Simulation summary

compound  space group  theory  result  expt.
zinc-blende GaP  F-43m  PBEsol  Poisson's ratio (Hill) 0.240; hardness (Vickers, empirical estimate) 8.036 GPa; longitudinal acoustic velocity (polycrystalline average) 6.113 km s⁻¹; transverse sound velocity v_t of the polycrystalline aggregate 3.576 km s⁻¹; Θ_D (elastic) 434.3 K  Poisson's ratio = 0.244 (isotropic average of measured elastic constants), Knoop hardness = 964 kgf/mm² (zincblende), longitudinal speed of sound = 6.33 km/s, transverse speed of sound = 3.75 km/s, Debye temperature = 450 K (zincblende)
B1 MgS  -  PBE  Poisson's ratio (Hill) 0.216; longitudinal acoustic velocity (polycrystalline average) 7.397 km s⁻¹; transverse sound velocity v_t of the polycrystalline aggregate 4.453 km s⁻¹; Θ_D (elastic) 560.8 K  -
rock salt CsH  -  PBE  Poisson's ratio (Hill) 0.201; longitudinal acoustic velocity (polycrystalline average) 2.349 km s⁻¹; transverse sound velocity v_t of the polycrystalline aggregate 1.438 km s⁻¹; Θ_D (elastic) 146.8 K  -
zinc blende CdS  F-43m, No. 216  LDA  Poisson's ratio (Hill) 0.377; longitudinal acoustic velocity (polycrystalline average) 4.311 km s⁻¹; transverse sound velocity v_t of the polycrystalline aggregate 1.918 km s⁻¹; Θ_D (elastic) 223.2 K  CdS (P63mc): transverse speed of sound = 1.79 km/s; CdS (hexagonal, P63mc): Poisson's ratio = 0.38 (293 K, polycrystal average from single-crystal data); CdS (wurtzite, P63mc): longitudinal speed of sound = 4.24 km/s, Debye temperature = 215 K (calorimetric, low-temperature limit)